{"compound": "CdCl2-type CoCl2", "system": "-0.8% strain applied along the [11-20] axis", "method": "rVV10", "lowest optical phonon at the zone centre (negative if imaginary) [cm⁻¹]": 151.0}
{"compound": "InGa2Al3P6", "space_group": "Cm, monoclinic", "system": "uniaxially strained by +1.6% along [001], zero transverse strain", "method": "PBEsol", "hole mass (harmonic mean over directions) [m_e]": 0.270, "energy relative to the unstrained cell [meV/atom]": 1.964, "uniaxial stress, positive in tension [GPa]": 1.946}
{"compound": "AlTaO4", "space_group": "C2/m", "system": "+1.5% shear strain between [010] and [001]", "method": "PBEsol", "calculated smallest direct gap [eV]": 4.279}
{"compound": "SnSbF", "space_group": "P-6m2", "method": "PBEsol", "density of states within about 0.2 eV of the Fermi level [states/eV per atom]": 0.470, "mean Fermi velocity [10⁵ m/s]": 7.046}
{"compound": "Ti3GeO8", "space_group": "Cmmm", "method": "PBE", "longest distance from Ge to its first shell of neighbours [Å]": 1.959}
{"compound": "ordered MgS0.8Se0.2", "space_group": "Imm2, orthorhombic", "method": "TPSS", "electron effective mass [electron masses]": 0.25}
{"compound": "HfZrAl3C4", "space_group": "P-6m2, hexagonal", "method": "PBEsol", "volume [Å³ per atom]": 12}
{"compound": "TlI", "space_group": "Fm-3m, cubic", "method": "r2SCAN", "mean electronic relative permittivity": 5.093, "expt.": "TlI (Cmcm): electronic permittivity = 7.7 (square of refractive index, labelled sodium D line)"}
{"compound": "HfMoSe5", "space_group": "I4mm, tetragonal", "method": "PET-MAD-S 1.6 (machine-learned potential)", "volume [Å³ per atom]": 40}
{"compound": "ScNbO4", "space_group": "P-4m2", "system": "on the lattice of AlNbO4", "method": "r2SCAN", "calculated smallest direct gap [eV]": 2.602, "expt.": "unstrained ScNbO4 (monoclinic wolframite-type, P2/c): band gap = 4.8 eV (powder, UV-vis diffuse reflectance)"}
{"compound": "ReNCl4", "space_group": "I4, tetragonal", "system": "+1.6% strain applied along the [001] axis", "method": "rev-vdW-DF2", "volume [Å³ per atom]": 23}
{"compound": "ordered Ta0.5Nb0.5P", "space_group": "Imm2, orthorhombic", "system": "under biaxial strain of +0.5% in the (001) plane", "method": "SevenNet-l3i5 (machine-learned potential)", "energy relative to the unstrained cell [meV/atom]": 0.920, "mean in-plane stress, positive in tension [GPa]": 1.834}